DFT results

Compound & Space group & System & Method & Remark & Result & measured \\
\hline
InCo$_2$Hf & Fm$\bar{3}$m & - & RPA@PBEsol & doubtful: it includes the strain energy of another functional's geometry & enthalpy of formation -0.3 eV atom⁻¹ & - \\
antifluorite lithia & - & - & DFT-LDA & - & computed minimum direct band gap 5.585 eV & - \\
Y6PO12 & R-3 & - & DFT (PBEsol) & - & elastic tensor component C$_{33}$ 259.8 GPa; elastic tensor component C$_{44}$ 66.70 GPa; Poisson's ratio (Hill) 0.297; longitudinal sound velocity v$_l$ (polycrystalline) 6.676 km/s; polycrystalline transverse sound velocity 3.585 km/s; Θ$_D$ (elastic) 511.7 K & - \\
Ca$_2$SrBaS$_4$ & Cmmm & - & DFT (PBEsol) & - & average high-frequency dielectric constant 5.100; static refractive index n(0) averaged over directions 2.258 & - \\
In$_2$Ti$_2$N & R$\bar{3}$m & - & HSE06 hybrid DFT & - & enthalpy of formation -0.9 eV atom⁻¹ & - \\
Ir$_2$Mn & Cmmm & +1.2% axial strain in the [010] direction & DFT (PBEsol) & - & net magnetization 0.7 μ_B/atom & - \\
Cs2NaInBr6 & Fm-3m & - & HSE06 hybrid DFT & - & enthalpy of formation -1.6 eV atom⁻¹ & - \\
ordered SnS$_{1.5}$Se$_{0.5}$ & Ima2 & ε$_{biax}$ = -2% in the (001) plane & HISS & - & computed minimum direct band gap 1.711 eV & - \\
ZrAgRbF$_6$ & P312 & - & DFT (PBEsol) & - & V/N 20 A^3/atom & - \\
AlMoTi$_2$ & P4/mmm & - & PET-OMAD-S (machine-learned potential) & - & G$_{VRH}$ 53.02 GPa; E$_{Hill}$ 140.3 GPa; elastic tensor component C$_{11}$ 196.2 GPa; elastic tensor component C$_{12}$ 118.5 GPa; elastic tensor component C$_{13}$ 93.36 GPa; elastic tensor component C$_{33}$ 192.7 GPa & - \\
B1 tantalum monocarbide & - & ε$_{biax}$ = -1.6% in the (110) plane & optB86b-vdW & - & D(E) averaged from about 0.2 eV below to about 0.2 eV above E$_F$ 0.308 states/eV per atom; mean magnitude of the group velocity on the Fermi surface 9.525 10⁵ m/s; intraband plasma frequency ω$_p$ (isotropic average) 8.321 eV; directionally averaged resistivity–mean free path product 6.912 10⁻¹⁶ Ω m² & unstrained TaC (Fm-3m): plasma energy 7.9 eV (fit to optical phase data) \\
In2Al5Sb7 & R3m & - & r2SCAN meta-GGA & - & V/N 31 A^3/atom & - \\